Calculations on tetragonal Ac2O2Te (I4/mmm) with r²SCAN yield a largest principal effective mass of holes of 2.95 m₀, an energy separation to the next band at the valence band maximum of 0.88 eV, a smallest splitting between the lowest and next conduction bands near the conduction band minimum of 0.44 eV, a closest approach in energy of the top valence band to the next lower band around the VBM of 0.00 eV, an energy of the lowest opposite-spin conduction state above the conduction band minimum of 0.00 eV and a splitting between the spin-up and spin-down valence band maxima of 0.00 eV.

Calculations on Tl2GeAs2S6 (P-3) with r²SCAN yield a largest principal effective mass of holes of 2.02 m₀, an energy separation to the next band at the valence band maximum of 0.33 eV, a smallest splitting between the lowest and next conduction bands near the conduction band minimum of 1.50 eV and a closest approach in energy of the top valence band to the next lower band around the VBM of 0.13 eV.

Calculations on Cr2SeSCl2 (Pmm2) with r2SCAN+rVV10 yield a largest principal effective mass of holes of 10.63 m₀, an energy separation to the next band at the valence band maximum of 0.23 eV, a smallest splitting between the lowest and next conduction bands near the conduction band minimum of 0.01 eV and a closest approach in energy of the top valence band to the next lower band around the VBM of 0.12 eV.

Calculations on monoclinic InTe (C2/m) with r2SCAN+rVV10 yield a largest principal effective mass of holes of 20.13 m₀, an energy separation to the next band at the valence band maximum of 0.10 eV, a smallest splitting between the lowest and next conduction bands near the conduction band minimum of 0.49 eV, a closest approach in energy of the top valence band to the next lower band around the VBM of 0.05 eV and an average in-plane mh* of 0.90 m₀. When InTe (tetragonal, I4/mcm) is measured, the hole mass is 0.26 m_e.

Calculations on trigonal Bi2Mg2Ca (P-3m1) with r2SCAN+rVV10 yield a largest principal effective mass of holes of 0.73 m₀, an energy separation to the next band at the valence band maximum of 0.12 eV, a smallest splitting between the lowest and next conduction bands near the conduction band minimum of 0.75 eV, a closest approach in energy of the top valence band to the next lower band around the VBM of 0.04 eV, an average effective mass of the heavier carrier of 0.31 m₀ and an electron–hole directional contrast of 33.8. In the lab, it shows a hole mass of 0.46 m_e (single crystal, density-of-states mass from room-temperature Seebeck and Hall data).

With r2SCAN+rVV10, we obtain for rhombohedral PbNa3Sb3Te7 (R3) a largest principal effective mass of holes of 0.69 m₀, an energy separation to the next band at the valence band maximum of 0.46 eV, a smallest splitting between the lowest and next conduction bands near the conduction band minimum of 0.08 eV, a closest approach in energy of the top valence band to the next lower band around the VBM of 0.14 eV and an n-type Nv*K* of 19.8.

Calculations on orthorhombic ZnYCsSe3 (Cmcm) with r2SCAN+rVV10 yield a largest principal effective mass of holes of 4.29 m₀, an energy separation to the next band at the valence band maximum of 0.14 eV, a smallest splitting between the lowest and next conduction bands near the conduction band minimum of 0.22 eV and a closest approach in energy of the top valence band to the next lower band around the VBM of 0.08 eV.

With r2SCAN+rVV10, we obtain for BaPb3S4 (Pm-3m) a largest principal effective mass of holes of 0.21 m₀, an energy separation to the next band at the valence band maximum of 0.00 eV, a smallest splitting between the lowest and next conduction bands near the conduction band minimum of 0.28 eV, a closest approach in energy of the top valence band to the next lower band around the VBM of 0.00 eV and an average effective mass of the heavier carrier of 0.21 m₀.

With r²SCAN, we obtain for double perovskite MgLa2GeO6 a largest principal effective mass of holes of 2.54 m₀, an energy separation to the next band at the valence band maximum of 0.31 eV, a smallest splitting between the lowest and next conduction bands near the conduction band minimum of 0.00 eV and a closest approach in energy of the top valence band to the next lower band around the VBM of 0.13 eV.

With r²SCAN, we obtain for cubic Tl2TeCl6 (Fm-3m) a largest principal effective mass of holes of 2.809 m₀, an energy separation to the next band at the valence band maximum of 1.06 eV, an average effective mass of the heavier carrier of 2.81 m₀ and a ratio of the larger to the smaller of the average electron and hole effective masses of 4.75.

Calculations on half-Heusler ZnLiN with r²SCAN yield a largest principal effective mass of holes of 0.87 m₀, an energy separation to the next band at the valence band maximum of 0.00 eV, a smallest vertical energy difference between the electron band and the next band near the CB edge of 5.00 eV and a closest approach in energy of the top valence band to the next lower band around the VBM of 0.00 eV.

With r2SCAN+rVV10, we obtain for monoclinic Zr2N2ICl (P2/m) a largest principal effective mass of holes of 15.35 m₀, an energy separation to the next band at the valence band maximum of 0.10 eV, a smallest splitting between the lowest and next conduction bands near the conduction band minimum of 1.02 eV, a closest approach in energy of the top valence band to the next lower band around the VBM of 0.07 eV and an average in-plane mh* of 1.13 m₀.

With r2SCAN+rVV10, we obtain for orthorhombic Pb2IBr2Cl (Pmc21) a largest principal effective mass of holes of 10.3 m₀, an energy separation to the next band at the valence band maximum of 0.03 eV, a smallest splitting between the lowest and next conduction bands near the conduction band minimum of 0.04 eV, a closest approach in energy of the top valence band to the next lower band around the VBM of 0.00 eV, an average effective mass of the heavier carrier of 1.38 m₀ and a ratio of the larger to the smaller of the average electron and hole effective masses of 2.27.

With r²SCAN, we obtain for tetragonal BeSiN2 (P-4m2) a largest principal effective mass of holes of 1.30 m₀, an energy separation to the next band at the valence band maximum of 0.00 eV, a smallest splitting between the lowest and next conduction bands near the conduction band minimum of 0.00 eV and a closest approach in energy of the top valence band to the next lower band around the VBM of 0.00 eV.

With r²SCAN, we obtain for orthorhombic Mo2CsSbO8 (Pcc2) (remark: or more) a largest principal effective mass of holes of 50 m₀.

Calculations on orthorhombic Ba2LiNaSb2 (Pmma) with r2SCAN+rVV10 yield a largest principal effective mass of holes of 0.57 m₀, an energy separation to the next band at the valence band maximum of 0.21 eV, a smallest splitting between the lowest and next conduction bands near the conduction band minimum of 0.03 eV, a closest approach in energy of the top valence band to the next lower band around the VBM of 0.14 eV, an average effective mass of the heavier carrier of 0.40 m₀ and an electron–hole directional contrast of 7.9.

Calculations on rhombohedral SnLi3Sb3Te7 (R3) with r2SCAN+rVV10 yield a largest principal effective mass of holes of 0.29 m₀, an energy separation to the next band at the valence band maximum of 0.92 eV, a smallest splitting between the lowest and next conduction bands near the conduction band minimum of 0.13 eV, a closest approach in energy of the top valence band to the next lower band around the VBM of 0.64 eV and an n-type Nv*K* of 29.3.

With r²SCAN, we obtain for hexagonal CuBa2LiAs2 (P-6m2) a largest principal effective mass of holes of 15.79 m₀, a DOS effective mass md* for holes of 0.87 m₀, an energy separation to the next band at the valence band maximum of 0.00 eV, a closest approach in energy of the top valence band to the next lower band around the VBM of 0.00 eV, an electron–hole directional contrast of 1.7 and an average effective mass of the heavier carrier of 1.47 m₀.

With r2SCAN+rVV10, we obtain for trigonal SnCdAcH (P3m1) a largest principal effective mass of holes of 0.47 m₀, an energy separation to the next band at the valence band maximum of 0.00 eV, a smallest splitting between the lowest and next conduction bands near the conduction band minimum of 1.43 eV, a closest approach in energy of the top valence band to the next lower band around the VBM of 0.00 eV, an average effective mass of the heavier carrier of 0.23 m₀ and an electron–hole directional contrast of 2.4.

With r²SCAN, we obtain for delafossite GaCuO2 (R-3m) a largest principal effective mass of holes of 4.29 m₀, an energy separation to the next band at the valence band maximum of 0.98 eV, a smallest vertical energy difference between the electron band and the next band near the CB edge of 4.00 eV and a closest approach in energy of the top valence band to the next lower band around the VBM of 0.71 eV.

With a calculation of effective masses (r2SCAN on HSE06's structure, without spin-orbit coupling), we obtain for trigonal La4O5Te (P-3m1) (remark: or more) a largest principal effective mass of holes of 50 m₀.

With r2SCAN+rVV10, we obtain for KSn2Se4 (Cm) a largest principal effective mass of holes of 6.03 m₀, an energy separation to the next band at the valence band maximum of 0.48 eV, a smallest splitting between the lowest and next conduction bands near the conduction band minimum of 0.52 eV, a closest approach in energy of the top valence band to the next lower band around the VBM of 0.25 eV, an energy of the lowest opposite-spin conduction state above the conduction band minimum of 0.00 eV and a splitting between the spin-up and spin-down valence band maxima of 0.00 eV.

With r2SCAN+rVV10, we obtain for monoclinic SnBaS2 (P21/c) a largest principal effective mass of holes of 2.00 m₀, an energy separation to the next band at the valence band maximum of 0.53 eV, a smallest splitting between the lowest and next conduction bands near the conduction band minimum of 0.25 eV, a closest approach in energy of the top valence band to the next lower band around the VBM of 0.32 eV, an energy of the lowest opposite-spin conduction state above the conduction band minimum of 0.00 eV and a splitting between the spin-up and spin-down valence band maxima of 0.00 eV.

With r2SCAN+rVV10, we obtain for CaInCl4 (C2/m) a largest principal effective mass of holes of 6.03 m₀, an energy separation to the next band at the valence band maximum of 2.38 eV, a smallest splitting between the lowest and next conduction bands near the conduction band minimum of 2.11 eV, a closest approach in energy of the top valence band to the next lower band around the VBM of 2.21 eV and an average in-plane mh* of 1.71 m₀.